DFT results

InGaTe2 (space group I222), +2% biaxial strain in the (010) plane
functional: DFT (PBEsol)
lattice constant a: 6.981 Å
lattice constant b: 7.987 Å
lattice constant c: 8.362 Å
density: 6.265 g/cm³
mean distance to the nearest neighbour: 2.873 Å
shortest distance from Te to its first shell of neighbours: 2.672 Å

orthorhombic silica (SiO2) (space group No. 70)
functional: DFT (PBEsol)
lattice constant a: 4.738 Å
lattice constant b: 9.483 Å
lattice constant c: 14.80 Å
density: 2.400 g/cm³
mean distance to the nearest neighbour: 1.616 Å
shortest distance from Si to its first shell of neighbours: 1.611 Å
experimental value: SiO2 (low-tridymite): density 2.26 g/cm³ (298 K)

orthorhombic Ni2Sr3O5 (space group No. 71), (100) in-plane biaxial strain of +2.4%
functional: DFT (PBE)
lattice constant a: 3.526 Å
lattice constant b: 3.916 Å
lattice constant c: 20.86 Å
density: 5.306 g/cm³
mean distance to the nearest neighbour: 2.144 Å
shortest distance from Ni to its first shell of neighbours: 1.948 Å

PbSb2O6-type strontium metaantimonate (space group No. 162), (0001) in-plane biaxial strain of -2.4%
functional: DFT (PBE)
lattice constant a: 5.225 Å
lattice constant c: 5.588 Å
density: 5.368 g/cm³
mean distance to the nearest neighbour: 2.066 Å
shortest distance from Sb to its first shell of neighbours: 2.005 Å
longest distance from Sb to its first shell of neighbours: 2.005 Å
experimental value: unstrained SrSb2O6 (P-31m): a = 5.272, c = 5.366 Å

tetragonal Ga4Na (space group No. 139), (001) in-plane biaxial strain of -1.2%
functional: DFT (PBEsol)
lattice constant a: 4.151 Å
density: 5.145 g/cm³
shortest distance from Na to its first shell of neighbours: 3.188 Å
strain normal to the (001) plane: 0.494 %
experimental value: unstrained Ga4Na (I4/mmm): a = 4.226, c = 11.263 Å

orthorhombic WTiO5 (space group No. 25), uniaxial [010] strain of +1.6%
functional: DFT (r2SCAN)
lattice constant a: 3.800 Å
lattice constant b: 12.87 Å
lattice constant c: 3.800 Å
density: 5.571 g/cm³
mean distance to the nearest neighbour: 1.821 Å
shortest distance from Ti to its first shell of neighbours: 1.746 Å

Pd3Co3GeSi2 (space group P-6), no spin
functional: DFT (PBE)
lattice constant a: 6.081 Å
lattice constant c: 3.655 Å
density: 8.866 g/cm³
mean distance to the nearest neighbour: 2.376 Å

rhombohedral ordered Ta0.5Nb0.5C (space group No. 166)
functional: DFT (PBE)
lattice constant a: 3.167 Å
lattice constant c: 15.54 Å
density: 10.99 g/cm³
mean distance to the nearest neighbour: 2.235 Å
shortest distance from Ta to its first shell of neighbours: 2.229 Å
longest distance from Ta to its first shell of neighbours: 2.229 Å

trigonal Sn2TiS2Se4 (space group No. 156), uniaxial [11-20] strain of -1%
functional: PBE+D3(BJ)
lattice constant a: 3.671 Å
lattice constant c: 17.78 Å
density: 5.357 g/cm³
mean distance to the nearest neighbour: 2.612 Å
shortest distance from S to its first shell of neighbours: 2.577 Å
longest distance from S to its first shell of neighbours: 2.591 Å

cubic germanium selenide
functional: DFT (PBEsol)
lattice constant a: 5.553 Å
density: 5.880 g/cm³
mean distance to the nearest neighbour: 2.777 Å
shortest distance from Ge to its first shell of neighbours: 2.777 Å
longest distance from Ge to its first shell of neighbours: 2.777 Å
experimental value: a = 5.73 Å (high-temperature cubic B1); GeSe (orthorhombic, Pnma): density 5.52 g/cm³

trigonal Sn4CuAu3 (space group No. 164)
functional: DFT (PBE)
lattice constant a: 4.368 Å
lattice constant c: 10.96 Å
density: 10.35 g/cm³
mean distance to the nearest neighbour: 2.763 Å

Mn3Ga (space group Pm-3n)
functional: DFT (PBEsol)
lattice constant a: 4.479 Å
density: 8.666 g/cm³
mean distance to the nearest neighbour: 2.306 Å
shortest distance from Ga to its first shell of neighbours: 2.504 Å
longest distance from Ga to its first shell of neighbours: 2.504 Å
experimental value: Mn3Ga (tetragonal, I4/mmm): density 7184 kg/m³ (300 K, from X-ray cell)

tetragonal PbSnSi2Ge4 (space group No. 82)
functional: DFT (r2SCAN)
lattice constant a: 5.882 Å
lattice constant c: 11.64 Å
density: 5.547 g/cm³
mean distance to the nearest neighbour: 2.477 Å
shortest distance from Si to its first shell of neighbours: 2.408 Å
longest distance from Si to its first shell of neighbours: 2.417 Å

tetragonal Pb3STe2 (space group No. 139), (001) in-plane biaxial strain of +0.8%
functional: DFT (r2SCAN)
lattice constant a: 4.550 Å
lattice constant c: 19.00 Å
density: 7.675 g/cm³
mean distance to the nearest neighbour: 3.077 Å
shortest distance from S to its first shell of neighbours: 2.952 Å
longest distance from S to its first shell of neighbours: 3.217 Å

orthorhombic PtHfSi2 (space group No. 31), (001) in-plane biaxial strain of -3.6%
functional: DFT (PBE)
lattice constant a: 3.956 Å
lattice constant b: 5.562 Å
lattice constant c: 5.575 Å
density: 11.64 g/cm³
mean distance to the nearest neighbour: 2.530 Å
shortest distance from Pt to its first shell of neighbours: 2.467 Å

orthorhombic NiMn3P2 (space group No. 26)
functional: DFT (PBE)
lattice constant a: 3.471 Å
lattice constant b: 6.807 Å
lattice constant c: 5.868 Å

monoclinic ordered Sn0.5Ge0.5 (space group No. 12), (001) in-plane biaxial strain of +2.25%
functional: DFT (PBEsol)
lattice constant a: 6.317 Å
lattice constant b: 5.669 Å
lattice constant c: 5.920 Å
density: 6.844 g/cm³
mean distance to the nearest neighbour: 2.768 Å
shortest distance from Sn to its first shell of neighbours: 2.898 Å

tetragonal PdFeMn (space group No. 107)
functional: DFT (PBE)
lattice constant a: 2.646 Å
lattice constant c: 11.21 Å
density: 9.187 g/cm³
mean distance to the nearest neighbour: 2.576 Å
shortest distance from Pd to its first shell of neighbours: 2.646 Å
longest distance from Pd to its first shell of neighbours: 2.710 Å

rock-salt yttrium antimonide (space group No. 225)
functional: DFT (PBE)
lattice constant a: 6.205 Å
density: 5.858 g/cm³
mean distance to the nearest neighbour: 3.102 Å
experimental value: a = 6.165 Å (NaCl type), density 5.97 g/cm³ (298 K)

trigonal Ga2BAs3 (space group No. 156)
functional: DFT (r2SCAN)
lattice constant a: 3.811 Å
lattice constant c: 9.415 Å
density: 5.260 g/cm³
mean distance to the nearest neighbour: 2.263 Å
shortest distance from As to its first shell of neighbours: 2.069 Å
longest distance from As to its first shell of neighbours: 2.446 Å

trigonal SnHfS2Se2 (space group No. 156), (0001) in-plane biaxial strain of -1.5%
functional: PBE+D3(BJ)
lattice constant a: 3.647 Å
lattice constant c: 12.09 Å
density: 6.192 g/cm³
mean distance to the nearest neighbour: 2.594 Å
shortest distance from Se to its first shell of neighbours: 2.670 Å
longest distance from Se to its first shell of neighbours: 2.674 Å

rhombohedral Zn7S4Se3 (space group No. 160), (0001) in-plane biaxial strain of -0.8%
functional: DFT (r2SCAN)
lattice constant a: 3.863 Å
lattice constant c: 67.13 Å
density: 4.726 g/cm³
mean distance to the nearest neighbour: 2.356 Å
shortest distance from S to its first shell of neighbours: 2.326 Å
longest distance from S to its first shell of neighbours: 2.353 Å

trigonal Zr2HfPb3O9 (space group No. 156), (0001) in-plane biaxial strain of +3%
functional: DFT (PBEsol)
lattice constant a: 6.027 Å
lattice constant c: 7.088 Å
density: 8.389 g/cm³
mean distance to the nearest neighbour: 2.125 Å
shortest distance from Hf to its first shell of neighbours: 2.042 Å
longest distance from Hf to its first shell of neighbours: 2.167 Å

orthorhombic GaCo3NdEu2 (space group No. 63)
functional: PBE+U
lattice constant a: 4.245 Å
lattice constant b: 11.08 Å
lattice constant c: 12.94 Å

cubic perovskite strontium molybdate(IV)
functional: DFT (PBEsol)
lattice constant a: 3.949 Å
density: 6.243 g/cm³
mean distance to the nearest neighbour: 2.138 Å
experimental value: a = 3.976 Å (cubic perovskite, X-ray powder diffraction), density 6.12 g/cm³ (perovskite, from unit-cell volume)

orthorhombic AlFe2Dy6 (space group No. 71)
functional: DFT (PBE)
lattice constant a: 9.400 Å
lattice constant b: 9.541 Å
lattice constant c: 9.955 Å

orthorhombic MnMgB3O7 (space group No. 67)
functional: PBE+U
lattice constant a: 7.924 Å
lattice constant b: 11.76 Å
lattice constant c: 4.547 Å

tetragonal BiPrTe2Cl2 (space group No. 99)
functional: PBE+D3(BJ)
lattice constant a: 4.460 Å
lattice constant c: 8.245 Å
density: 6.846 g/cm³
mean distance to the nearest neighbour: 2.921 Å

orthorhombic ordered Hf0.25Ti0.75O2 (space group No. 65), (010) in-plane biaxial strain of +3%
functional: DFT (PBE)
lattice constant a: 6.821 Å
lattice constant b: 6.604 Å
lattice constant c: 6.260 Å
density: 5.301 g/cm³
mean distance to the nearest neighbour: 2.007 Å
shortest distance from Hf to its first shell of neighbours: 2.077 Å

rhombohedral Al7P3As2Sb2 (space group No. 160), (0001) in-plane biaxial strain of -4.5%
functional: DFT (r2SCAN)
lattice constant a: 3.867 Å
lattice constant c: 71.42 Å
density: 3.637 g/cm³
mean distance to the nearest neighbour: 2.397 Å
shortest distance from P to its first shell of neighbours: 2.352 Å
longest distance from P to its first shell of neighbours: 2.369 Å

paraelectric lithium tantalate, uniaxial [0001] strain of -2%
functional: DFT (PBEsol)
lattice constant a: 5.214 Å
lattice constant c: 13.39 Å
density: 7.455 g/cm³
mean distance to the nearest neighbour: 1.977 Å
shortest distance from Ta to its first shell of neighbours: 1.977 Å
longest distance from Ta to its first shell of neighbours: 1.977 Å
experimental value: unstrained LiTaO3 (trigonal, R-3c): a = 5.22, c = 13.763 Å; unstrained LiTaO3 (trigonal, R3c): density 7.45 g/cm³ (single crystal, 298 K)

orthorhombic MnCd2S3 (space group No. 44), uniaxial [010] strain of +2.25%
functional: DFT (PBEsol)
lattice constant a: 4.053 Å
lattice constant b: 12.37 Å
lattice constant c: 5.597 Å
density: 4.450 g/cm³
mean distance to the nearest neighbour: 2.429 Å
shortest distance from S to its first shell of neighbours: 2.377 Å